Computed values

compound & space group & experiment & method & remark & E$_{form}$ [eV/atom] \\
\hline
AgMgInS$_3$ & #8 & - & MS2 & doubtful: it includes the strain energy of another functional's geometry & -0.80 \\
WSnS2Se2 & P-6m2 & - & LDA & - & -0.43 \\
Ni6AgSb & P-6m2 & - & LDA & doubtful & -0.01 \\
Fe2NiGa & F-43m & - & r²SCAN & - & -0.18 \\
LaYAuZn & #99 & - & HSE06 & - & -0.60 \\
PtCu$_2$Al$_4$ & #65 & - & LDA & - & -0.48 \\
Hf$_2$ZrGeO$_8$ & #21 & - & r2SCAN+D3(BJ) & doubtful: it includes the strain energy of another functional's geometry & -3.22 \\
KCoSe$_2$ & #160 & - & LDA & doubtful: it includes the strain energy of another functional's geometry & -0.62 \\
RbBaAs & P4/nmm & - & r²SCAN & - & -0.95 \\
Hf$_2$Zr$_2$Se$_3$S$_2$Te$_3$ & #6 & - & HSE06+D3(BJ) & - & -1.41 \\
CaNi$_2$Si$_2$N & #139 & - & MS2 & doubtful: it includes the strain energy of another functional's geometry & -0.69 \\
Ga$_3$AlAs$_2$N$_2$ & #156 & - & PET-OMat-S (machine-learned potential) & - & -0.13 \\
NaBaZr$_2$O$_6$ & #123 & - & PBEsol & - & -2.88 \\
WNbSi$_4$ & #129 & - & r²SCAN & - & -0.37 \\
InAl$_2$As$_2$Sb & #8 & - & LDA & - & -0.27 \\
ScInTe$_2$ & #166 & - & LDA & doubtful: it includes the strain energy of another functional's geometry & -0.82 \\
TaW$_2$S$_2$Se$_4$ & #156 & - & optB88-vdW & doubtful: it includes the strain energy of another functional's geometry & -0.58 \\
NiCuP$_2$ & #164 & - & MS2 & doubtful: it includes the strain energy of another functional's geometry & -0.11 \\
Ba$_2$GeI$_6$ & #166 & - & optPBE-vdW & - & -1.59 \\
RbHBrI & #6 & - & r²SCAN & - & -1.09 \\
Y2HfZrN2O4 & C2 & - & r²SCAN & - & -3.05 \\
TaRuNiCu & #47 & - & LAK & doubtful: it includes the strain energy of another functional's geometry & -0.16 \\
tetragonal Au2ZnGeS4 & I-42m & - & r2SCAN+D3(BJ)-ATM & - & -0.33 \\
Hf$_2$SnSb$_3$ & #115 & - & r2SCAN+SOC & - & -0.41 \\
CaRhGa$_3$ & #107 & - & LDA & - & -0.58 \\
Mg$_2$Cd$_2$Zn$_2$Te$_5$Se & #5 & - & PET-MAD-S 1.6 (machine-learned potential) & - & -0.79 \\
strontium dioxide & #71 & SrO2 (I4/mmm): formation enthalpy = -151.71 kcal/mol, or -2.1929 eV/atom & LDA & - & -2.30 \\
carbon ditelluride & #205 & - & LDA & - & 1.31 \\
BeZnTe2 & Pmn21 & - & r²SCAN & - & -0.50 \\
AgCuAl$_2$S$_4$ & #121 & - & r²SCAN & - & -0.92 \\
SrPd$_2$As$_2$ & #139 & - & LDA & doubtful: it includes the strain energy of another functional's geometry & -0.79 \\
Heusler Co$_2$MnSn & - & formation enthalpy = -62.5 kJ/mol (give or take 0.029, at 298 K, by direct synthesis calorimetry) & LDA & - & -0.06 \\